Calculated properties

HSE03 run on trigonal W2MoGeC4 [P3m1, No. 156], -0.5% biaxial strain in the (11-20) plane finished: calculated band gap = 0.00 eV
r²SCAN run on tetragonal Ba2Cu2CoO2S2 [I4/mmm, No. 139] finished: lowest optical phonon at the zone centre (negative if imaginary) = 55.47 cm⁻¹
r²SCAN run on triclinic Zn3HgW2O8 [P1, No. 1] finished: mean distance from Hg to its 4 nearest neighbours = 2.631 Å
MS2 run on tetragonal indium arsenate [I41/amd, No. 141] finished: formation energy = -1.52 eV per atom [expt.: InAsO4 (phase not stated): formation enthalpy = -233.8 kcal/mol, or -1.69 eV/atom (298 K)]
r²SCAN run on Mg2AgInSe4 [I-42m], -1.5% biaxial strain in the (100) plane finished: lowest optical phonon at the zone centre (negative if imaginary) = 44.62 cm⁻¹, mean electronic relative permittivity = 5.607, long-wavelength refractive index (mean over directions) = 2.368
DD-RSH-CAM run on orthorhombic ordered Zn0.25Cd0.75Te [Amm2, No. 38] finished: calculated smallest direct gap = 1.830 eV
rVV10 run on monoclinic CaMgK2I6 [Pm, No. 6] finished: lowest optical phonon at the zone centre (negative if imaginary) = 26.06 cm⁻¹
GGA-PBEsol run on tetragonal MgBeGe2P4 [I-4, No. 82], on the lattice of MgBeSi2P4 (remark: without LO-TO splitting) finished: highest zone-center phonon frequency = 574 cm⁻¹
PET-MAD-S 1.6 (machine-learned potential) run on tetragonal Hf2IrPtCu2Al2 [P-4m2, No. 115] finished: lowest optical phonon at the zone centre (negative if imaginary) = 29.63 cm⁻¹
HSEsol run on orthorhombic Ta5W [Cmmm, No. 65] finished: density of states within about 0.4 eV of the Fermi level = 0.860 states/eV per atom, highest zone-centre vibration of the computed cell = 182.9 cm⁻¹
DFT-LDA run on Ba2SrSnO [P4/mmm] finished: volume = 28.7 Å³ per atom
r2SCAN+SOC run on PtPd [Pmmn] finished: volume = 15.1 Å³ per atom
r²SCAN run on monoclinic In2ZnZrN4 [Pm, No. 6] finished: mean electron effective mass = 0.20 electron masses
r²SCAN run on Sr2AlNbO6 [Fm-3m], +0.5% biaxial strain in the (110) plane finished: density = 5.463 g/cm³, mean distance to the nearest neighbour = 2.089 Å, shortest distance from Nb to its first shell of neighbours = 1.984 Å, longest distance from Nb to its first shell of neighbours = 1.988 Å, strain normal to the (110) plane = -0.296 %
GGA-PBEsol run on rhombohedral MgSc2Se [R-3m, No. 166] finished: bulk modulus = 56 GPa
r²SCAN run on orthorhombic Sn3NiN [Cmcm, No. 63] finished: formation energy = 0.34 eV per atom
PET-OMat-S (machine-learned potential) run on tetragonal K3In2Br5 [I4/mmm, No. 139] finished: volume = 37.6 Å³ per atom
AM05 run on L12 FePt3 [Pm-3m], +3% uniaxial strain along [110], other dimensions held (remark: not the ground state) finished: net magnetic moment = 1.09 μB per atom [expt.: unstrained Fe0.25Pt0.75 (alloy, Fm-3m): saturation moment per atom = 0.94 μB (4.2 K, magnetization)]
HSE run on orthorhombic Ba2Au3Ga [Pmm2, No. 25] (remark: without LO-TO splitting) finished: highest zone-center phonon frequency = 167 cm⁻¹
rev-vdW-DF2 run on PdNi2Al3 [P4/mmm] finished: volume = 12.7 Å³ per atom
r²SCAN run on T2-MgAl2C2 [P-3m1] finished: volume = 11.4 Å³ per atom [expt.: volume = 11.49 Å³/atom (298 K, diffraction)]
GGA-PBEsol run on tetragonal AuPdCuSn [I-4m2, No. 119] finished: density of states within about 0.2 eV of the Fermi level = 0.424 states/eV per atom, mean Fermi velocity = 7.961 10⁵ m/s, shear modulus (Hill average) = 25.25 GPa, Young's modulus (Hill average) = 71.70 GPa, elastic constant C11 = 170.4 GPa, elastic constant C12 = 131.4 GPa
HSE run on orthorhombic GaAl2As3 [Imm2, No. 44] finished: calculated smallest direct gap = 2.312 eV
HSE run on orthorhombic silicon diselenide [Fdd2, No. 43] finished: calculated band gap = 3.22 eV [expt.: SiSe2 (phase not stated): band gap = 2.4 eV]
DFT-LDA run on monoclinic Mg3CdSSeTe2 [Cm, No. 8], at 2 GPa finished: volume = 27.5 Å³ per atom
rVV10 run on SrPb2O2I2 [C2/m] finished: mean electron effective mass = 0.43 electron masses
MACE-MPA-0 (machine-learned potential) run on orthorhombic TaRhIrAl [Pmmm, No. 47] finished: lowest optical phonon at the zone centre (negative if imaginary) = -33.42 cm⁻¹
HSE run on zincblende gallium nitride finished: calculated band gap = 3.00 eV [expt.: band gap = 3.3 eV (cubic)]
GGA-PBEsol run on orthorhombic Cu2InGaSe2S2 [Fmm2, No. 42], -1.5% uniaxial strain along [010] (remark: without LO-TO splitting) finished: highest zone-center phonon frequency = 325 cm⁻¹
PBE0 run on Ba2MnTeO6 [Fm-3m], -1.5% biaxial strain in the (001) plane (remark: not the ground state) finished: volume = 13.7 Å³ per atom [expt.: unstrained Ba2MnTeO6 (Fm-3m): volume = 13.91 Å³/atom (diffraction)]
WC run on cubic Mo3Pb [Pm-3n, No. 223] finished: calculated band gap = 0.00 eV
rSCAN run on monoclinic ordered Si0.25Ge0.75C [Pm, No. 6] finished: density of states within about 0.4 eV of the Fermi level = 0.246 states/eV per atom